{"compound": "TiCoNi2", "space_group": "Amm2", "method": "r²SCAN", "V/N [Å³/atom]": 11.4}
{"compound": "Ba2SrWO6", "space_group": "Fm-3m", "method": "r²SCAN", "V/N [Å³/atom]": 16.0}
{"compound": "Cs3ThPu2Se6", "space_group": "C2/m", "method": "r²SCAN+rVV10", "V/N [Å³/atom]": 34.2}
{"compound": "La3Ni2Sn3", "space_group": "Cmcm", "method": "r²SCAN", "V/N [Å³/atom]": 25.2}
{"compound": "C13H10N2O6S", "space_group": "P-1", "method": "r²SCAN+rVV10", "V/N [Å³/atom]": 9.7}
{"compound": "LaRh2GeP", "space_group": "P4/nmm", "method": "r²SCAN", "V/N [Å³/atom]": 17.6}
{"compound": "Rb2SeCl6", "space_group": "Fm-3m", "expt.": "volume 27.59 Å³/atom (diffraction)", "method": "r²SCAN+rVV10", "V/N [Å³/atom]": 27.1}
{"compound": "Cr2Rh9Cu", "space_group": "P4/mmm", "method": "r²SCAN", "V/N [Å³/atom]": 13.4}